When KMgInSb2 (P3m1) is calculated with HSEsol, the magnetic moment is 0.00 μB/atom.
When V2O5 (I41) is calculated with r2SCAN, the density is 1.85 g/cm^3, the decomposition energy ΔE_d (compound minus competing phases) is 56 meV per atom and the cohesive energy per atom is 5.78 eV/atom. Experiment gives V2O5 (Pmmn) a density of 3.357 g/cm³ and a cohesive energy of 5.56 eV per atom.
When C1b MnCoSb is calculated with PBE, the magnetic moment is 1.00 μB/atom. When it is measured, the saturation moment per atom is 1.33 μB (C1b).
We ran r2SCAN+rVV10 on RbNa₂Au₃Bi₂ (R-3m, rhombohedral) and found that its bulk modulus K is 27 GPa.
When Be3N2 (Pn-3m) is calculated with r2SCAN, the formation energy per atom is -0.92 eV/atom. Measurements on Be3N2 (Ia-3) find a formation enthalpy of -1.1578 eV/atom (298 K).
When Rb₅IO₆ (Cm, monoclinic) is calculated with r2SCAN, the formation energy per atom is -1.30 eV/atom.
When CsLiTe (P4/nmm) is calculated with r2SCANh, the average volume per atom is 35.4 Å³ per atom.
We ran HSE06 on Zn₂VN₃ (Cmc2₁, orthorhombic) and found that its calculated band gap E_g is 2.35 eV. In the lab, Zn2VN3 (alloy, P63mc) shows a band gap of 2.15 eV (film, optical transmittance edge).
We ran r2SCAN0 on LuYCl₆ (R-3, rhombohedral) and found that its average volume per atom is 27.6 Å³ per atom.
We ran r2SCAN+U+rVV10 on FeO(OH)·H2O (Cm) and found that its density is 3.31 g/cm^3 and its decomposition energy ΔE_d (compound minus competing phases) is 110 meV per atom. Experimentally, Fe(OH)3 (monoclinic) has a density of 3.12 g/cm³ (298 K).
We ran r2SCAN+rVV10 on Pb2(C2O4)F2 (C2/m) and found that its density is 6.21 g/cm^3 and its cohesive energy per atom is 5.16 eV/atom.
We ran r2SCAN on ThRhSn (F-43m) and found that its formation energy per atom is -0.85 eV/atom.
We ran r2SCAN+rVV10 on AuMo₂S₄Br (Cmm2, orthorhombic) and found that its density is 5.93 g/cm^3, its decomposition energy ΔE_d (compound minus competing phases) is 28 meV per atom and its cohesive energy per atom is 4.44 eV/atom.
We ran r2SCAN on V₂W (P-3m1, trigonal) and found that its formation energy per atom is -0.06 eV/atom.
When Na₂CuBe₃P₃ (Imm2, orthorhombic) is calculated with r2SCAN+rVV10, the magnetic moment is 0.00 μB/atom.
When Hf₆Rh₃Au₄Sn₇ (R3, rhombohedral) is calculated with r2SCAN, the formation energy per atom is -0.60 eV/atom.